DFT results

crystal  space group  method  G-modulus [GPa]  elastic modulus (E) [GPa]  experimental value
stannous telluride (SnTe)  Pnma, No. 62  r2SCAN+rVV10  16  39  SnTe (Fm-3m): shear modulus = 20.8 GPa (isotropic average of measured elastic constants), Young's modulus = 51.2 GPa (ultrasonic pulse echo)
pyrochlore neodymium tin oxide  -  DFT-r2SCAN  94.7  242  -
Hg2CdS3  Cc  r2SCAN+rVV10  14  39  -
BaCu3O4  Cmmm, No. 65  DFT-r2SCAN  41  106  -
HfP2S6  Fdd2, No. 43  DFT-r2SCAN  6  15  -
Zn3Ni2Mn4O12  C2/c, No. 15  r2SCAN+U  70  187  -
Ba3MoN4  Pbca, No. 61  DFT-r2SCAN  22  56  -
RbDy2CuSe4  Cmcm, No. 63  DFT-r2SCAN  29  72  -
Li3AgF6  R3  DFT-r2SCAN  27  70  -
ceria (ceric oxide)  -  DFT-r2SCAN  78  207  shear modulus = 82.7 GPa (cubic fluorite, ceramic, ultrasonic shear sound speed and XRD density), Young's modulus = 249 GPa (fluorite, polycrystal, 298 K)
barium pyroselenite (BaSe2O5)  P2_1/c, No. 14  DFT-r2SCAN  20  52  -
Ti3Mn2Ag  P4/mmm, No. 123  DFT-r2SCAN  58  155  -
VP2  C2/m  DFT-r2SCAN  130  308  -
B1 gallium mononitride  -  DFT-r2SCAN  163  400  GaN (P63mc): shear modulus = 123 GPa (isotropic average of measured elastic constants), Young's modulus = 323 GPa (single crystal, 298 K)
BaV3O8  Cm  DFT-r2SCAN  33  90  -
Ca3AsN  Pnma, No. 62  r2SCAN+rVV10  50  121  -